DFT results

| Compound | Symmetry | Case | Theory | Result | experiment |
|---|---|---|---|---|---|
| rhombohedral Hf4 La3 Nd1 O14 | No. 166 | - | r2SCAN | bulk modulus 177 GPa | - |
| cubic Hf1 Os2 Sc1 | No. 225 | - | r²SCAN, with faces that a learned potential relaxed and DFT didn't | formation energy of a 5 nm particle, from slabs that a learned potential relaxed and DFT didn't -0.228 eV per atom | - |
| orthorhombic B1 Co1 | No. 62 | - | r2SCAN | density 7.67 g/cm³; energy above competing phases -128 meV/atom; cohesive energy 5.75 eV/atom | density = 7.25 g/cm³ (single crystal, 291 K, specific gravity) |
| orthorhombic Ir1 P1 Te1 | No. 61 | - | HSE06 | calculated band gap 1.53 eV | - |
| Ba2ZnTeO6 | R-3m | - | r2SCAN | density 6.63 g/cm³; energy above competing phases -41 meV/atom; cohesive energy 4.69 eV/atom | - |
| tetragonal Mn1 O6 Sn2 | No. 136 | neutral V$_\text{Mn}$ center | r²SCAN+U | change of the net moment by a vacancy -3 μB | - |
| Sc5Ge3 | P63/mcm | (10-10) surface | r2SCAN | surface energy 1.59 J/m2 | - |
| rhombohedral Os1 Ti3 Zr2(10$\bar{1}$4) slab | No. 166 | - | r2SCAN | surface energy 2.20 J/m2 | - |
| orthorhombic B2 Ba1 Ga2 O7 | No. 63 | - | r²SCAN+rVV10 | formation energy -2.61 eV/atom | - |
| Hf5Se | C2/m | (001) surface | r2SCAN | surface energy 0.91 J/m2 | - |
| kyanite (Al$_{2}$SiO$_{5}$) | No. 2 | - | r²SCAN, without spin-orbit coupling, over all directions | mean electron effective mass 0.42 m_e | - |
| rhombohedral Dy1 Ga3(20$\bar{2}$5) slab | No. 166 | - | r2SCAN | surface energy 1.05 J/m2 | - |
| orthorhombic Ca2 Ge4 La1 | No. 71 | - | r2SCAN | shear modulus 39 GPa; Young's modulus 95 GPa | - |
| V6GeSi | Pm-3 | (111) surface | r2SCAN | surface energy 2.54 J/m2 | - |
| monoclinic Ge2 Rb2 S5 | No. 15 | - | r²SCAN+rVV10 | bulk modulus 17 GPa | - |
| rhombohedral Al1 S1 Si1 | No. 166 | - | derived from HSE06, and from the study of doping limits (r²SCAN+rVV10, against HSE06's band edges) | span between the two doping limits 2.46 eV | - |
| wurtzite-kesterite Cu$_{2}$ZnSiS$_{4}$ | - | - | HSE06 | calculated least direct gap 3.07 eV | Cu2ZnSiS4 (wurtz-stannite, Pmn21): smallest direct gap = 3.39 eV (single crystal, E perpendicular to c, extrapolated to 0 K, piezoreflectance) |
| LaSc3Te6 | P21/m | Mg on Sc's site | the study of a defect (r²SCAN+rVV10, against HSE06's band edges) | defect's formation energy in mid-gap, under the growth that favours it 0.09 eV | - |
| monoclinic O20 Sn1 Ti9 | No. 12 | Pd$_\text{Ti}$ center | r²SCAN, against HSE06's band edges | defect's acceptor level, above the valence-band top 2.03 eV; defect's deepest level, from the nearer band edge 1.41 eV | - |
| orthorhombic Ta1 W5 | No. 65 | - | revTPSS | net magnetic moment 0.00 μB/atom | - |
| tetragonal Ag2 Mg1 Si1 Te4 | No. 121 | Bi$_\text{Si}$ center | the study of a defect (r²SCAN+rVV10, against HSE06's band edges) | defect's formation energy in mid-gap, under the growth that favours it 1.32 eV | - |
| cubic Ti1 W3 | No. 225 | Ca as a dilute alloying solute | r2SCAN | heat of solution of Ca 3.59 eV; heat of solution of Ca at saturation 3.59 eV; change of volume by one atom of Ca 7.8 Å³ | - |
| Zn3V2O8 | Cmce | - | r2SCAN | bulk modulus 131 GPa | bulk modulus = 120 GPa (orthorhombic ambient phase, 300 K, high-pressure synchrotron powder XRD) |
| orthorhombic La3 Ni3 Si7 | No. 38 | - | r2SCAN | formation energy -0.77 eV/atom | - |